Simulation summary

| Crystal | Symmetry | Case | Theory | Remark | Result | lab value |
|---|---|---|---|---|---|---|
| CaAl$_{2}$B$_{2}$O$_{7}$ | R32, #155 | 8 GPa | PBEsol | - | computed smallest direct gap 5.016 eV | - |
| Al4P3As | P-4m2 | +1% biaxial strain in the (001) plane | HSE06 | - | computed smallest direct gap 2.131 eV; energy relative to the unstrained cell 1.682 meV/atom; mean in-plane stress, positive in tension 1.305 GPa | - |
| Cs$_{4}$AuHCl$_{2}$ | P2/m, #10 | +1.5% [010] uniaxial strain | HSE06 | - | computed smallest direct gap 3.338 eV; energy relative to the unstrained cell 0.349 meV/atom; uniaxial stress, positive in tension 0.170 GPa | - |
| Cd$_{3}$ZnTe$_{3}$S | Pmm2, #25 | -2% [001] uniaxial strain | DD-RSH-CAM+SOC | - | computed smallest direct gap 1.443 eV | - |
| CeSnO$_{4}$ | P4/mmm, #123 | biaxially strained by -1.5% in the (001) plane | rev-vdW-DF2 | - | computed smallest direct gap 0.947 eV | - |
| Pb$_{4}$SnTe$_{5}$ | R-3m, #166 | biaxially strained by -2% in the (0001) plane | HSEsol | - | computed smallest direct gap 0.806 eV | Pb0.8Sn0.2Te (alloy, Fm-3m): band gap 0.21 eV (300 K, p-type, near-surface region, from extrapolation of capacitance curve, electrolyte capacitance-voltage) |
| CsLiO | P4/nmm | - | B3PW91 | - | computed smallest direct gap 3.364 eV | - |
| CsIF | I4/mmm, #139 | keeping the CsBrF lattice | SG4 | - | computed smallest direct gap 2.493 eV | - |
| SnHg3S4 | P-43m | - | rSCAN | - | computed smallest direct gap 1.149 eV | - |
| N | C2/c, #15 | +2% [001] uniaxial strain | HSE06+D3(BJ) | - | computed smallest direct gap 9.709 eV | N2 (Pa-3): optical gap 8.5 eV (film, 6 K, VUV absorption) |
| InAl$_{3}$AsSb$_{3}$ | Cm, #8 | - | HSE06 | - | computed smallest direct gap 0.989 eV | - |
| RbNaPtH2 | R3m | - | HISS | - | computed smallest direct gap 2.841 eV | - |
| Ag2CuAsS4 | I-4 | - | HSE06 | - | computed smallest direct gap 1.375 eV | - |
| roquesite (CuInS$_{2}$) | - | - | HSE06 | - | computed smallest direct gap 1.228 eV | band gap 1.5 eV (chalcopyrite) |
| KIn$_{4}$I$_{5}$ | I4/m, #87 | - | WC | - | computed smallest direct gap 1.605 eV | - |
| KBiSSe | R3m, #160 | - | M06-2X | - | computed smallest direct gap 4.751 eV | - |
| BeCdO$_{2}$ | I-42d, #122 | - | DD-PBE0 | - | computed smallest direct gap 3.308 eV | - |
| Cu$_{2}$TiBr$_{6}$ | R-3, #148 | - | rVV10 | - | computed smallest direct gap 0.661 eV | - |
| Al$_{2}$CF$_{2}$ | P-3m1, #164 | - | HSE06 | - | computed smallest direct gap 2.162 eV | - |
| CsLiTeO$_{4}$ | F-43m, #216 | - | WC | - | computed smallest direct gap 3.172 eV | - |
| BaLaAgS$_{3}$ | Cmcm, #63 | -3% [001] uniaxial strain | r2SCAN+SOC | - | computed smallest direct gap 2.412 eV | - |
| InGa5Sb6 | R3 | -2% biaxial strain in the (0001) plane | evGW@r2SCAN | - | computed smallest direct gap 0.811 eV | - |
| K$_{2}$PdH$_{6}$ | Fm-3m, #225 | - | HSE06 | - | computed smallest direct gap 4.546 eV | - |
| CaHfF6 | C2/m | - | HSE06 | - | computed smallest direct gap 9.497 eV | - |
| PbZrO$_{3}$ | R-3c, #167 | - | HSE06 | doubtful: two programs disagree under PBEsol | computed smallest direct gap 3.797 eV | - |
| Sn$_{2}$GeSi$_{7}$ | Imm2, #44 | - | HISS | - | computed smallest direct gap 0.861 eV | - |
| BaSr$_{3}$H$_{4}$N$_{4}$ | Imm2, #44 | - | DD-r2SCANH+SOC | - | computed smallest direct gap 3.300 eV | - |
| ZnTe | P6$_{4}$22, #181 | +1.5% [0001] uniaxial strain | TASK | - | computed smallest direct gap 1.657 eV | unstrained ZnTe (cubic, F-43m): band gap 2.25 eV (300 K) |
| Cu$_{2}$CdGeSe$_{3}$Te | Cm, #8 | +1% [010] uniaxial strain | r2SCANh | - | computed smallest direct gap 0.669 eV | - |
| Cd$_{3}$Zn$_{2}$Se$_{2}$Te$_{3}$ | Imm2, #44 | biaxially strained by -2% in the (010) plane | HSE12+SOC | - | computed smallest direct gap 1.507 eV; energy relative to the unstrained cell 6.111 meV/atom; mean in-plane stress, positive in tension -1.638 GPa | - |
| Sn3S4Se2 | C2/m | -1.5% uniaxial strain along [010] | rVV10 | - | computed smallest direct gap 0.935 eV | - |
| NaBC | P6$_{3}$/mmc, #194 | - | r2SCANh | - | computed smallest direct gap 1.985 eV | - |